Computed values

Within r2SCAN+rVV10, Bi5 S12 Sb3 (Pm) is found to have a calculated smallest direct gap of 1.567 eV.

Within r2SCAN, WRe (Cmmm) (+1% biaxial strain in the (100) plane) is found to have a softest optical mode frequency at q = 0 (negative if unstable) of 96.81 cm^-1.

Within PET-OMat-S (machine-learned potential), Au7 Cu3 (C2) is found to have an average volume per atom of 16 A^3/atom.

Within PBEsol, MgZn5O6 (P31m) (-1% biaxial strain in the (10-10) plane) is found to have an average volume per atom of 12 A^3/atom.

Cl6 K2 Sn1 (Fm-3m) (at 1 GPa) was studied in PBEsol (remark: without LO-TO splitting), where its highest Γ-point phonon frequency equals 316 cm^-1. In the lab, Cl6 K2 Sn1 (Fm-3m) at ambient pressure shows a highest zone-centre phonon of 322 cm⁻¹ (powder, Raman spectroscopy).

Within MACE-MPA-0 (machine-learned potential), As1 Co1 Rh1 (P-62m) (at 6 GPa) is found to have an average volume per atom of 14 A^3/atom. When As1 Co1 Rh1 (Pnma) at ambient pressure is measured, the volume is 12.99 Å³/atom (diffraction).

Within rVV10, Bi1 Ge1 Sb1 Te4 (R-3m) is found to have an average volume per atom of 33 A^3/atom.

Within HSE06@PBE, O4 Si1 Zn2 (I4/mmm) is found to have a calculated smallest direct gap of 3.768 eV. As measured, O4 Si1 Zn2 (willemite, R-3) has a band gap of 5.4 eV.